PET-OMat-S (machine-learned potential) gives TiSn2PtS8 (Cm) (remark: doubtful: it includes the strain energy of another functional's geometry) a formation energy from the elements of -0.6 eV/atom.
GAM predicts that B2 TiPt (Pm-3m) has a cell volume per atom of 16 Å³/atom. When TiPt (Pm-3m) is measured, the volume is 16.26 Å³/atom (diffraction).
SOGGA predicts that VTiTaO6 (P4_2nm) has a calculated bandgap of 0.0 eV.
PET-OMat-S (machine-learned potential) gives LaCe2Fe3Ge9 (Fmm2) a cell volume per atom of 19 Å³/atom.
r2SCAN predicts that NbMoInC (P-3m1) has a cell volume per atom of 15 Å³/atom.
r2SCAN gives VRu8 (I4/mmm) (on the lattice of VNi8) a calculated bandgap of 0.0 eV.
rVV10 gives IrZrTe4 (P2/m) a cell volume per atom of 29 Å³/atom.
r2SCAN+D3(BJ) gives Ti2Re2S7Te (Pm) (on the lattice of W2Re2S7Te) an average DOS within approximately ±0.4 eV of the Fermi level of 0.313 states/eV per atom, a G_VRH of 31.86 GPa, an aggregate Young's modulus Y (VRH) of 79.76 GPa and a ν (Hill average) of 0.252.
TM gives β-oxygen (O) (-1% biaxial strain in the (0001) plane) a magnetic moment of 1.0 μ_B/atom.
r2SCAN predicts that TaWMo4CuIr (Pmm2) (+1% biaxial strain in the (010) plane) has a strain energy per atom of 5.041 meV per atom and an average in-plane stress (σxx + σyy)/2 (tensile > 0) of 5.228 GPa.
GFN1-xTB (tight binding) predicts that SiBi4Te7 (P-3m1) (+0.75% biaxial strain in the (0001) plane) has a cell volume per atom of 29 Å³/atom.
GFN1-xTB (tight binding) predicts that B2PAs (P3m1) (-1.2% biaxial strain in the (0001) plane) has a calculated direct band gap of 2.627 eV.
PBEsol predicts that In4O3 (I4/mmm) has a formation energy from the elements of -0.8 eV/atom.
r2SCAN predicts that MgCd3ZnS3Se2 (P1) (P1 order with 47% unlike pairs) (remark: doubtful) has a hole conductivity effective mass (directional harmonic mean) of 0.442 m_e.
r2SCAN gives MgSnS2 (P4/nmm) (on the lattice of MgSnSe2) a 589 nm reflectivity of 33.95 %, a real refractive index (589 nm) of 3.500, a real refractive index (193 nm) of 1.873 and an extinction coefficient at 193 nm of 1.576.
r2SCAN-L gives B2 CoGa (+1.2% uniaxial strain along [001]) a mean magnitude of the group velocity on the Fermi surface of 2.631 10⁵ m/s, a strain energy per atom of 0.555 meV per atom and a longitudinal stress in uniaxial tension (+) or compression (−) of 0.736 GPa.